When orthorhombic indium monosulfide is calculated with DFT-PBEsol, the a is 4.368 Å, the unit cell dimension b is 10.66 Å, the cell length c is 3.942 Å, the mass density is 5.316 g cm⁻³, the mean distance to the closest neighbouring atom is 2.514 Å and the separation of the closest pair of atoms is 2.514 Å. Experiment gives it a = 4.443, b = 10.642, c = 3.94 Å (diffraction, on the paper's own axes) and a density of 5.18 g/cm³.
We ran DFT-PBE on In on the Mg site (InMg) in Bi2Mg2Ba [P-3m1, trigonal] (16.7% In-doped, under +1.5% (0001) epitaxial strain) and found that its a is 4.993 Å, its cell length c is 8.262 Å, its average bond length at the dopant site (4 nearest neighbors) is 3.102 Å and its ΔV_atom/V_atom is 0.003 %.
We ran DFT-PBE on SnZrSe4 [Imma, orthorhombic] and found that its a is 7.613 Å, its unit cell dimension b is 7.799 Å, its cell length c is 11.21 Å, its mass density is 5.246 g cm⁻³, its mean distance to the closest neighbouring atom is 2.720 Å and its separation of the closest pair of atoms is 2.701 Å.
We ran DFT (LDA) on Sn on the Ga site (SnGa) (site 2 of 3) in Ga3InSb4 [R3m, rhombohedral] (sublattice concentration 1/12) and found that its a is 4.393 Å, its cell length c is 42.74 Å, its average bond length at the dopant site (4 nearest neighbors) is 2.813 Å and its ΔV_atom/V_atom is 2.171 %.
We ran PBE+D3(BJ) on GaIn3S4 [P3m1, trigonal] and found that its a is 3.800 Å and its cell length c is 16.04 Å.
We ran DFT-PBEsol on DyTaO4 [P2/c] (remark: not the ground state; doubtful: the cells may be in different spin or electronic states, so their differences needn't come from the stated change) and found that its a is 5.112 Å, its unit cell dimension b is 5.437 Å, its cell length c is 5.287 Å, its mass density is 9.276 g cm⁻³, its mean distance to the closest neighbouring atom is 1.976 Å and its lattice angle β of the conventional cell is 96.84 deg. When it is measured, a = 5.129 Å (300 K, synchrotron powder XRD, on the paper's own axes).
When Ga5P2As3 [Cm] is calculated with DFT (r2SCAN), the a is 6.832 Å, the unit cell dimension b is 19.72 Å and the cell length c is 3.946 Å.
We ran DFT-PBE on B substituting for Si in SiO2 [P6322] (1 in 12) and found that its a is 5.045 Å, its cell length c is 8.535 Å, its average bond length at the dopant site (4 nearest neighbors) is 1.460 Å and its ΔV_atom/V_atom is -3.610 %.
When NiAl [Cmmm] (under -2% of biaxial strain in the (110) plane) is calculated with DFT-PBE, the a is 4.010 Å, the unit cell dimension b is 4.138 Å and the cell length c is 2.836 Å.
When ScGe2TaO8 [I-4, tetragonal] is calculated with DFT-PBEsol, the a is 4.798 Å, the cell length c is 10.39 Å, the mass density is 6.933 g cm⁻³, the mean distance to the closest neighbouring atom is 1.831 Å and the average nearest-neighbor distance around Ta (CN = 8) is 2.109 Å.
When Pb on the Al site (PbAl) (next to 4 Pt) in Al8CuPt3 [Cmmm, orthorhombic] (sublattice concentration 1/16) is calculated with DFT-PBEsol, the a is 8.377 Å, the unit cell dimension b is 11.84 Å, the cell length c is 4.188 Å, the average bond length at the dopant site (4 nearest neighbors) is 2.666 Å and the ΔV_atom/V_atom is 2.848 %.
When C on the N site (CN) (next to 2 Hf and 4 Ti) in Ti4HfN5 [C2/m, monoclinic] (sublattice concentration 1/15) is calculated with DFT-PBE, the a is 10.13 Å, the unit cell dimension b is 3.063 Å, the cell length c is 7.492 Å, the average bond length at the dopant site (6 nearest neighbors) is 2.165 Å and the ΔV_atom/V_atom is 0.384 %.
When Cd on the In site (CdIn) (site 3 of 3) in AlInN2 [P3m1, trigonal] (11.1% Cd substitution) is calculated with DFT-PBEsol, the a is 3.304 Å, the cell length c is 16.33 Å, the average bond length at the dopant site (4 nearest neighbors) is 2.190 Å and the ΔV_atom/V_atom is -0.377 %.
We ran DFT (r2SCAN) on In4GaAs5 [Cm] and found that its a is 7.383 Å, its unit cell dimension b is 4.264 Å and its cell length c is 17.56 Å.
We ran DFT (r2SCAN) on AlBaGe [P-6m2, hexagonal] and found that its a is 4.349 Å, its cell length c is 5.202 Å, its mass density is 4.617 g cm⁻³, its mean distance to the closest neighbouring atom is 2.879 Å and its average nearest-neighbor distance around Ge (CN = 3) is 2.511 Å. Experiment gives it a = 4.351, c = 5.14 Å (experimental lattice constant quoted from Evans et al.).
When As on the Si site (AsSi) (10-fold site) in NiCoSi4 [R-3m, rhombohedral] (25% As substitution) is calculated with DFT (LDA), the a is 3.827 Å, the cell length c is 18.82 Å, the average bond length at the dopant site (10 nearest neighbors) is 2.589 Å and the ΔV_atom/V_atom is 6.511 %.
When Hf on the vanadium site (Hf_{V}) (site 3 of 3) in V3Bi3N8 [Pm, monoclinic] (sublattice concentration 1/6) is calculated with DFT-PBE, the a is 7.897 Å, the unit cell dimension b is 3.442 Å, the cell length c is 9.295 Å, the average bond length at the dopant site (4 nearest neighbors) is 2.047 Å and the ΔV_atom/V_atom is 1.124 %.
When zinc telluride (ZnTe) is calculated with DFT-PBE, the a is 6.181 Å, the mass density is 5.428 g cm⁻³, the mean distance to the closest neighbouring atom is 2.676 Å and the average nearest-neighbor distance around Te (CN = 4) is 2.676 Å. In experiments on it, a = 6.104 Å (300 K) and the density is 5.636 g/cm³ (300 K).
When Ga4PAsSb2 [Cm, monoclinic] is calculated with DFT-PBEsol, the a is 13.63 Å, the unit cell dimension b is 4.126 Å, the cell length c is 7.140 Å, the mass density is 5.278 g cm⁻³, the mean distance to the closest neighbouring atom is 2.460 Å and the lattice angle β of the conventional cell is 100.1 deg.
When N substituting for S (next to 1 Mo and 2 Re) in MoReS2Te2 [Imm2] (25% N) is calculated with DFT (r2SCAN), the a is 6.999 Å, the unit cell dimension b is 7.281 Å, the cell length c is 10.27 Å, the average bond length at the dopant site (3 nearest neighbors) is 1.997 Å and the ΔV_atom/V_atom is -1.677 %.
When InGaPAs [R3m] is calculated with DFT-PBEsol, the a is 4.069 Å and the cell length c is 20.13 Å.
When P substituting for Si (site 2 of 3) in GeSi5C5Sn [R3] (1 in 10) is calculated with DFT (r2SCAN), the a is 5.722 Å, the cell length c is 16.08 Å, the average bond length at the dopant site (3 nearest neighbors) is 1.783 Å and the ΔV_atom/V_atom is 0.089 %.
We ran DFT-PBE on a sheet of W3S4Se2 and found that its a is 5.592 Å and its thickness between the outermost atoms is 3.298 Å.
We ran DFT-PBEsol on TiTa2C3 [P-3m1, trigonal] and found that its a is 3.113 Å, its cell length c is 7.590 Å, its mass density is 11.62 g cm⁻³, its mean distance to the closest neighbouring atom is 2.192 Å and its separation of the closest pair of atoms is 2.180 Å.